DFT results

1. LaErIr2Al (C2): GGA-PBEsol net magnetic moment μ 0.5 μB per atom
2. Ba2MnZn2As2O2 (I4/mmm): optB88-vdW net magnetic moment μ 0.5 μB per atom
3. CoAl7 (Fm-3m), at the lattice parameters of CoPd7: PBEsol+SOC net magnetic moment μ 0.0 μB per atom
4. Ti4Co3Cu (Pmmm), shear strain of +1.5% between the [100] and [010] directions: LDA net magnetic moment μ 0.0 μB per atom
5. K2RuO2F (P-3m1): r²SCAN net magnetic moment μ 0.2 μB per atom
6. Zn5NiO6 (C2/m): OFR2 net magnetic moment μ 0.2 μB per atom
7. chromium(II) sulfide (P63/mmc), at the lattice parameters of CrSe: LDA (VWN) net magnetic moment μ 2.0 μB per atom
8. V2AgPd5 (I4/mmm), at the lattice parameters of V2NiPd5: r²SCAN net magnetic moment μ 0.4 μB per atom
9. MnCo2Sn3 (Cmmm): LDA net magnetic moment μ 0.6 μB per atom
10. Mo2WMn6Pt3 (C2/m): SOGGA11 net magnetic moment μ 0.4 μB per atom
11. Mn2CoAl (F-43m), +1% uniaxial strain along [001], other dimensions held: HSE06 net magnetic moment μ 2.0 μB per atom [measured: unstrained Mn2CoAl (F-43m): saturation moment per atom = 0.4825 μB (polycrystal, spontaneous magnetisation from isotherms at 2 K up to 10 T)]
12. BaFeO3 (Pm-3m), under biaxial strain of -1.5% in the (001) plane: r²SCAN net magnetic moment μ 0.8 μB per atom [measured: unstrained BaFeO3 (cubic perovskite, Pm-3m): saturation moment per atom = 0.7 μB (powder, in a saturating field, magnetisation)]